LMBJ gives the Se_O defect (site 8 of 9) in CaGeO3 wollastonite (1 out of 18) a theoretical widest gap near the Fermi level of 5.389 eV and a theoretical gap between filled and empty levels of 5.389 eV.
AK13 gives the Bi_Sn defect in HfSnO4 (Cmmm) (1 out of 8) a theoretical widest gap near the Fermi level of 1.758 eV and a theoretical gap between filled and empty levels of 0.194 eV.
HSE12s predicts that a 2D form of NbW2Mo2S10 has a theoretical widest gap near the Fermi level of 1.768 eV and a theoretical gap between filled and empty levels of 0.000 eV.
PBEsol gives the neutral Vac_As defect (site 4 of 4) in Al7P3As4 (R3m) (supercell size: 42 atoms) (remark: doubtful) a theoretical widest gap near the Fermi level of 0.662 eV.
r2SCAN+D3(BJ) predicts that the neutral Cl_i defect in K2NaSbCl6 (R3) (supercell size: 30 atoms) has a theoretical widest gap near the Fermi level of 2.933 eV and a theoretical gap between filled and empty levels of 0.344 eV.
HISS predicts that the Rh_Ti defect in rutile TiO2 (1 out of 16) (remark: doubtful) has a theoretical widest gap near the Fermi level of 2.512 eV. Measurements on undoped TiO2 (rutile, P42/mnm) find a band gap of 3.03 eV (bulk).
RS-DDH predicts that the Cl_Br defect in Sr2H2BrI (P4mm) (1 out of 4) has a theoretical widest gap near the Fermi level of 5.379 eV and a theoretical gap between filled and empty levels of 5.379 eV.
HSE06 gives S substituting for Cl in a sheet of LiO2Cl (1 in 8) a theoretical widest gap near the Fermi level of 2.936 eV, a theoretical gap between filled and empty levels of 2.936 eV and a net spin moment of the cell of 1 μB.
r²SCAN gives Ra substituting for La in LiLa2FeO6 (R-3) (1 in 8) (remark: not the ground state) a theoretical widest gap near the Fermi level of 1.139 eV and a theoretical gap between filled and empty levels of 0.000 eV.
HSE06 gives Y3MnAlS7 (P63) (remark: not the ground state) a theoretical widest gap near the Fermi level of 2.635 eV, a theoretical gap between filled and empty levels of 2.635 eV and a largest spin moment on one atom of 4.458 μB.
HSE06 predicts that the P_Se defect (site 4 of 8) in a sheet of Hf3Zr2S2Se8 (doped with 12.5% phosphorus) has a theoretical widest gap near the Fermi level of 0.685 eV and a theoretical gap between filled and empty levels of 0.000 eV.
MS0 predicts that beta-CdC2O4 has a theoretical widest gap near the Fermi level of 3.979 eV and a theoretical gap between filled and empty levels of 3.979 eV.
HSE06 predicts that the Na_Mg defect in Mg2CdZn2Te5 (I-4m2) (1 out of 6) has a theoretical widest gap near the Fermi level of 2.123 eV and a theoretical gap between filled and empty levels of 0.000 eV.
HSE06 gives Ge substituting for Al in AgAlS2 (P3m1) (5.56% Ge) a theoretical widest gap near the Fermi level of 1.345 eV and a theoretical gap between filled and empty levels of 0.000 eV. When AgAlS2 (I-42d) is measured, the band gap is 3.19 eV (the energy of the direct band-edge exciton, at 300 K, by thermoreflectance spectroscopy, on a single crystal).
TASK gives Sb2AsS2 (C2/m) a theoretical widest gap near the Fermi level of 0.672 eV and a theoretical gap between filled and empty levels of 0.672 eV.
vdW-DF-cx gives CuPbAsO4 (P-1) a theoretical widest gap near the Fermi level of 2.011 eV and a theoretical gap between filled and empty levels of 2.011 eV.
HLE16 gives CdZn3Se2Te2 (Amm2) a theoretical widest gap near the Fermi level of 1.683 eV and a theoretical gap between filled and empty levels of 1.683 eV.
M06-SX gives the Sc_Ag defect in AgBC4N4 (P-43m) (1 out of 4) a theoretical widest gap near the Fermi level of 4.942 eV, a theoretical gap between filled and empty levels of 1.058 eV, a net spin moment of the cell of 2 μB and a largest spin moment on one atom of 0.834 μB.
HSE06 gives Ir substituting for Sn in α-PbO2-type SnO2 (Pbcn) (1 in 8) (remark: doubtful) a theoretical widest gap near the Fermi level of 2.016 eV. Experimentally, SnO2 (Pbcn) has a band gap of 3.74 eV (film, optical transmission).
HSE06 gives the P_Si defect in Li4Mg2SiGe (Cmm2) (1 out of 4) a theoretical widest gap near the Fermi level of 0.313 eV and a theoretical gap between filled and empty levels of 0.000 eV.
HSE06 gives KFeSSe (P2) a theoretical widest gap near the Fermi level of 2.215 eV, a theoretical gap between filled and empty levels of 2.215 eV and a largest spin moment on one atom of 3.700 μB.
HSE06 predicts that the neutral Vac_O defect (site 4 of 4) in Hf3GeO8 (P2/m) (supercell size: 24 atoms) has a theoretical widest gap near the Fermi level of 2.835 eV and a theoretical gap between filled and empty levels of 0.975 eV.
LDA gives 2H-CrS2 (P63/mmc) a theoretical widest gap near the Fermi level of 0.566 eV and a theoretical gap between filled and empty levels of 0.566 eV.
AM05 gives the neutral Vac_H defect in RbGaPH (P3m1) (supercell size: 36 atoms) a theoretical widest gap near the Fermi level of 0.607 eV and a theoretical gap between filled and empty levels of 0.000 eV.